Crystal; Symmetry; System; Method; Result; observed
OsO2; P42/mnm; -; SevenNet-l3i5 (machine-learned potential); V/N 11.0 Å^3/atom; volume = 10.75 Å³/atom (diffraction)
AlScN2; P3m1; -; DFT-PBEsol; formation energy -1.57 eV/atom; -
vacancy-ordered double perovskite ZrRb2Cl6; -; on the lattice of Rb2TiCl6; DFT-PBE; calculated energy band gap 3.50 eV; -
SrCaGa8; Cmmm; -; PBE+D4; average DOS within approximately ±0.4 eV of the Fermi level 0.228 states/eV per atom; -
TiScN2; P4/mmm; 1 + 1 superlattice; DFT-PBE; calculated energy band gap 0.00 eV; -
Mg2Si; Fm-3m; +3% uniaxial strain along [001], other dimensions held; r²SCAN+rVV10; "energy relative to the unstrained structure 7.351 meV/atom; longitudinal stress in uniaxial tension (+) or compression (−) 3.672 GPa"; -
YSc3Ni4Bi4; P-43m; -; DFT-PBEsol; "VRH shear modulus G 58.22 GPa; Hill-averaged Young's modulus 145.6 GPa; maximum zone-centre vibrational frequency of the computational cell 221.8 1/cm; mixing enthalpy with respect to F-43m YNiBi and F-43m ScNiBi 11.12 meV/atom; polycrystalline Poisson's ratio ν (Hill average) 0.251; longitudinal wave velocity of the polycrystalline aggregate 4.434 km/s"; -
MgAgAs-type SnNiHf; -; +1.2% biaxial strain in the (001) plane; revPBE; "energy relative to the unstrained structure 5.449 meV/atom; half-trace of the in-plane stress tensor (compression negative) 3.058 GPa"; -